Computed values

SCAN run on Mo3SeS5, two-dimensional crystal finished: calculated widest gap in the density of states around EF = 1.720 eV, calculated occupied-unoccupied gap = 1.720 eV
PBE+D3(BJ) run on Ge3Si3N8 [C2] finished: calculated widest gap in the density of states around EF = 2.767 eV, calculated occupied-unoccupied gap = 2.767 eV
PBEsol run on gallium aluminum nitride GaAl2N3 [P-3m1] finished: calculated widest gap in the density of states around EF = 2.858 eV, calculated occupied-unoccupied gap = 2.858 eV; vs experiment: GaAl2N3 (alloy, P63mc): band gap 4.87 eV (film, optical transmittance and reflectance)
LDA run on BiSnSbTe4 [R3m], neutral Te vacancy (next to 3 Sb), 28-atom cell finished: calculated widest gap in the density of states around EF = 0.267 eV, calculated occupied-unoccupied gap = 0.267 eV
PBEsol run on hafnium tin oxide HfSn3O8 [C2/m], S substituting for O (site 3 of 3), 1 in 16 finished: calculated widest gap in the density of states around EF = 2.054 eV, calculated occupied-unoccupied gap = 2.054 eV
AM05+U run on ε-iron monosilicide finished: calculated widest gap in the density of states around EF = 0.706 eV, calculated occupied-unoccupied gap = 0.706 eV; vs experiment: band gap 0.06 eV (cubic, approximate, below 100 K; gap closes at higher temperature)
PBE run on SnSiO4 [Cmmm], neutral O vacancy (3-fold site), 24-atom cell finished: calculated widest gap in the density of states around EF = 2.094 eV, calculated occupied-unoccupied gap = 2.094 eV
HSE06@PBE run on MoSSe [P3m1] finished: calculated widest gap in the density of states around EF = 1.119 eV, calculated occupied-unoccupied gap = 1.119 eV; vs experiment: MoSSe (P3m1): optical gap 1.68 eV (film, 1 layer, photoluminescence)
PBEsol run on beta-beryllium oxide, Li substituting for Be, 1 in 16 (remark: doubtful: the moment doesn't fit the electron count, so bands are partly filled on this k-mesh) finished: calculated widest gap in the density of states around EF = 6.830 eV, calculated occupied-unoccupied gap = 0.000 eV; vs experiment: undoped BeO (wurtzite, P63mc): band gap 10.6 eV
LDA run on yttrium tantalum niobium oxide Y2TaNbO8 [C2], neutral O vacancy (site 4 of 4), 24-atom cell finished: calculated widest gap in the density of states around EF = 2.765 eV, calculated occupied-unoccupied gap = 0.709 eV
PBEsol+D3 run on potassium sodium indium phosphide K2NaInP2 [C2/c], Pb substituting for In, 1 in 4 finished: calculated widest gap in the density of states around EF = 0.417 eV, calculated occupied-unoccupied gap = 0.000 eV
r2SCAN+D3(BJ) run on YScSiO5 [C2] finished: calculated widest gap in the density of states around EF = 5.137 eV, calculated occupied-unoccupied gap = 5.137 eV
r2SCAN run on magnesium zinc oxide MgZnO2 [R-3m], under -3% of biaxial strain in the (0001) plane ({111} on the underlying cubic axes) finished: calculated widest gap in the density of states around EF = 3.523 eV, calculated occupied-unoccupied gap = 3.523 eV; vs experiment: Mg0.5Zn0.5O (alloy): band gap 4.5 eV (film)
LDA run on W4Se5S3 [Cm], neutral S vacancy (site 3 of 3), 24-atom cell finished: calculated widest gap in the density of states around EF = 0.400 eV, calculated occupied-unoccupied gap = 0.400 eV
HSE06 run on Hf2S3Se [P3m1] finished: calculated widest gap in the density of states around EF = 1.385 eV, calculated occupied-unoccupied gap = 1.385 eV
GFN1-xTB (tight binding) run on GeC7 [P-43m] finished: calculated widest gap in the density of states around EF = 4.478 eV, calculated occupied-unoccupied gap = 4.478 eV